Pb$_{2}$SnS$_{2}$Te (space group #164) by HSEsol -> computed smallest direct gap 0.516 eV
MoSSe, sheet by HISS -> computed largest energy gap near the Fermi level 2.093 eV, computed energy gap between occupied and unoccupied states 2.093 eV
CaMg$_{6}$Y$_{2}$ (space group #191), (10$\bar{1}$0) surface plane, 15.6 Å thick film by HSE -> N(E) within ~0.2 eV of E$_{F}$ 0.854 states/eV per atom
CaAg$_{4}$P$_{2}$ (space group #136), point defect v$_{\mathrm{Ag}}^{0}$, supercell of 28 atoms by SCAN -> N(E) within ~0.4 eV of E$_{F}$ 0.177 states/eV per atom
Na$_{2}$PdH$_{4}$ (space group #139), point defect Ag$_{\mathrm{Pd}}$, 1 in every 4 substituted by r2SCAN+rVV10 -> substitutional energy 2.48 eV
ordered Hf$_{0.5}$Ti$_{0.5}$Si$_{2}$ (space group #51), (110) surface plane, 7.6 Å thick film by HSE -> N(E) within ~0.2 eV of E$_{F}$ 0.304 states/eV per atom
CuBSe$_{2}$ (space group #33), (010) surface plane, 11.0 Å thick film by HSE -> computed smallest direct gap 2.865 eV
Ti$_{3}$Se$_{2}$S$_{3}$Te (space group #1) by r2SCAN+D3(BJ) -> Se–neighbour distance averaged over the 3 closest atoms 2.551 Å
wurtzite CdTe, point defect Cu$_{\mathrm{i}}^{0}$, supercell of 36 atoms by r²SCAN -> computed largest energy gap near the Fermi level 1.045 eV, computed energy gap between occupied and unoccupied states 0.000 eV [measured: CdTe (P63mc): band gap = 1.47 eV (film, UV-Vis absorption)]
MgLaSn (space group #139) by PET-OMat-S (machine-learned potential) -> heat of formation -0.62 eV per atom
ordered CuGa$_{0.75}$Al$_{0.25}$Se$_{2}$ (space group #1), point defect As$_{\mathrm{Se}}$ (site 4 of 8), 1 in every 16 substituted by GGA-PBEsol -> substitutional energy 1.16 eV
Sc$_{4}$GeBiTe$_{2}$ (space group #10) by HSE -> N(E) within ~0.4 eV of E$_{F}$ 0.297 states/eV per atom, Voigt–Reuss–Hill shear modulus 43.00 GPa, isotropic Young's modulus in the Voigt–Reuss–Hill (VRH) scheme 107.0 GPa, Poisson's ratio (Voigt–Reuss–Hill average) 0.243, longitudinal wave velocity of the polycrystalline aggregate 4.588 km/s, transverse elastic wave velocity in the polycrystal 2.671 km/s
Au$_{13}$In$_{3}$ (space group #187), point defect Ga$_{\mathrm{In}}$ (site 1 of 2), 1 in every 6 substituted by MS-PBEl (remark: doubtful: it includes the strain energy of another functional's geometry) -> substitutional energy 0.24 eV
SrAu$_{2}$Sn$_{2}$ (space group #11), (010) surface plane, 9.2 Å thick film by MS1 (remark: doubtful: the cells may differ in a second way, such as a distortion that only some of them made, so their differences needn't come from the stated change) -> workfunction 3.85 eV
CaPtPdGa$_{5}$ (space group #44) by r²SCAN -> atomic volume 18.1 Å^3/atom
HfPt$_{4}$Se$_{10}$ (space group #164), point defect v$_{\mathrm{Se}}^{0}$ (site 1 of 5), supercell of 45 atoms by rev-vdW-DF2 -> N(E) within ~0.4 eV of E$_{F}$ 0.233 states/eV per atom
AlB$_{2}$ (space group #191), point defect Ir$_{\mathrm{Al}}$, 1 in every 24 substituted by optPBE-vdW (remark: doubtful) -> substitutional energy 0.96 eV
chalcopyrite AgAlSe$_{2}$, point defect Co$_{\mathrm{Al}}$, 1 in every 8 substituted by r²SCAN -> lattice constant a 5.986 Å, average of the 4 shortest interatomic distances from the doping site 2.362 Å, volumetric strain based on volume per atom -0.538 %
PbSe$_{3}$ (space group #62), point defect v$_{\mathrm{Se}}^{0}$ (2-fold site), supercell of 32 atoms by GGA-PBEsol -> computed largest energy gap near the Fermi level 0.308 eV, computed energy gap between occupied and unoccupied states 0.000 eV
CoRh$_{3}$Pt$_{2}$Al$_{8}$ (space group #8) by GGA-PBEsol -> N(E) within ~0.4 eV of E$_{F}$ 0.322 states/eV per atom, ΔH$_{mix}$ relative to Co$_{2}$PtAl$_{4}$ (R$\bar{3}$m) and Rh$_{2}$PtAl$_{4}$ (R$\bar{3}$m) 3.479 meV/atom
Cu$_{2}$ZnSiSTe$_{3}$ (space group #8) by HISS+SOC -> computed largest energy gap near the Fermi level 1.436 eV, computed energy gap between occupied and unoccupied states 1.436 eV
avogadrite (KBF$_{4}$) (space group #62), (100) surface plane, 13.0 Å thick film by HSE -> surface energy per unit area 0.20 J/m²
W5MoAlNi (space group Pmm2) by GGA-PBEsol -> longitudinal wave velocity of the polycrystalline aggregate 5.517 km/s, transverse elastic wave velocity in the polycrystal 3.049 km/s, elastic-constant Debye temperature T$_{D}$ 412.2 K
LaY$_{2}$In$_{6}$ (space group #191) by PET-OMAD-S (machine-learned potential) -> Voigt–Reuss–Hill shear modulus 25.07 GPa, isotropic Young's modulus in the Voigt–Reuss–Hill (VRH) scheme 65.51 GPa, elastic tensor component C$_{11}$ 90.27 GPa, elastic tensor component C$_{12}$ 51.15 GPa, elastic tensor component C$_{13}$ 44.72 GPa, elastic tensor component C$_{33}$ 60.97 GPa
ordered TiGe$_{0.5}$Si$_{1.5}$ (space group #25) by HSE -> N(E) within ~0.2 eV of E$_{F}$ 0.342 states/eV per atom
CuI$_{2}$O$_{6}$ (space group #4), point defect N$_{\mathrm{O}}$ (site 3 of 6), 1 in every 24 substituted by PBEsol+D3(BJ) (remark: doubtful: the run may have ended in a false, metastable or unconverged electronic or spin state) -> total magnetic moment per cell 1.001 Bohr magnetons, maximum local spin moment 0.562 Bohr magnetons
Ti2CrZn (space group P4/mmm), Ta substituting for Ti, 1 in 16 by OFR2 (remark: doubtful: it includes the strain energy of another functional's geometry) -> substitutional energy 0.18 eV
Co$_{2}$Pt$_{2}$NiAl (space group #99), (110) surface plane, 3.8 Å thick film by PBEsol+DMFT -> computed E$_{g}$ 0.00 eV
Hf$_{2}$MnRh (space group #225) by GGA-PBEsol -> atomic volume 16.0 Å^3/atom
CdInGaSe$_{2}$Te$_{2}$ (space group #5), point defect Br$_{\mathrm{Se}}$, 1 in every 10 substituted by HSE -> computed largest energy gap near the Fermi level 1.597 eV, computed energy gap between occupied and unoccupied states 0.000 eV
Sn$_{5}$Ge$_{7}$ (space group #143), point defect Bi$_{\mathrm{Sn}}$ (next to 1 Ge and 3 Sn), 1 in every 15 substituted by r²SCAN -> lattice constant a 7.408 Å, cell parameter along the c axis 7.070 Å, average of the 4 shortest interatomic distances from the doping site 2.862 Å, volumetric strain based on volume per atom 0.872 %
SrLaCu$_{2}$As$_{2}$ (space group #164), (11$\bar{2}$0) surface plane, 6.2 Å thick film by r²SCAN -> computed E$_{g}$ 0.00 eV